DFT results

Formula & Space group & Method & Volume per atom [Å3/atom] & measured \\
\hline
CdZn₄S₅ & R3m, no. 160 & r2SCAN+rVV10 & 20.4 & - \\
Y₅BS₄ & I4/m, no. 87 & r²SCAN & 21.0 & - \\
AgCuZnSiTe₄ & I4̄, no. 82 & r2SCAN+rVV10 & 27.7 & - \\
Cu3AlS4 & I-42m & r²SCAN & 17.9 & - \\
alpha-FeSO4 & Cmcm & r2SCAN+U & 11.6 & FeSO4 (Pnma): volume 11.81 Å³/atom (293 K, diffraction) \\
Ac₂Cu & C2/m, no. 12 & r2SCAN+rVV10 & 32.9 & - \\
Al₅As₃Se₃ & Pmm2, no. 25 & HSE & 24.2 & - \\
FeNi7 & P4/mmm & r²SCAN & 10.7 & - \\
Ga₂Te₃ (gallium sesquitelluride) & Cc, no. 9 & r²SCAN & 32.3 & - \\
Bi2As2Se3 & R-3m & optB86b-vdW & 26.5 & - \\
CePt₂B₂C & I4/mmm, no. 139 & r2SCAN+rVV10 & 13.1 & - \\
Ga2GeS & I-42d & r²SCAN & 22.1 & - \\
Sc6Bi5Te & C2/m & r²SCAN & 26.9 & - \\
BiIn₂S₄ & Imma, no. 74 & r2SCAN+rVV10 & 25.6 & - \\
NbNiP₂ & Pnma, no. 62 & r²SCAN & 13.7 & volume 13.78 Å³/atom (diffraction) \\
GaCrSe₃ & Pnma, no. 62 & r2SCAN+rVV10 & 23.6 & volume 23.41 Å³/atom (diffraction) \\
TlLuTe2 & R-3m & r2SCAN+rVV10 & 33.0 & - \\
Zr5Pb3O & P63/mcm & r²SCAN & 20.5 & - \\
Ga4Sb3As & R3m & r2SCAN+rVV10 & 27.0 & - \\
Ba₃Ag₂Au₃ & P6̄2m, no. 189 & r2SCAN+rVV10 & 30.5 & - \\
Ho₃Tm₂S₆ & C2/m, no. 12 & r²SCAN & 21.9 & - \\
CsCuO & Cmcm, no. 63 & r²SCAN & 26.1 & volume 25.60 Å³/atom (diffraction) \\
Zr₂AlN & P6₃/mmc, no. 194 & r²SCAN & 16.4 & - \\
YZnPO & R-3m & r²SCAN & 16.4 & - \\
In2GeTe & I-42d & r²SCAN & 32.7 & - \\
RbLaFe₄As₄ & P4/mmm, no. 123 & r²SCAN & 20.9 & - \\
La2InTe & Cmcm & r²SCAN & 33.9 & - \\
KOsF₆ (potassium hexafluoroosmate(V)) & R3̄, no. 148 & r²SCAN & 14.6 & volume 15.14 Å³/atom (diffraction) \\
CaThV2O8 & I-4m2 & HSE & 14.1 & - \\
ilmenite-type CuVO₃ & R3̄, no. 148 & r2SCAN+U+rVV10 & 10.0 & - \\
Sc₂CS & R3̄m, no. 166 & r²SCAN & 15.3 & - \\
Hf₈ON₂ & C2/m, no. 12 & r²SCAN & 16.7 & - \\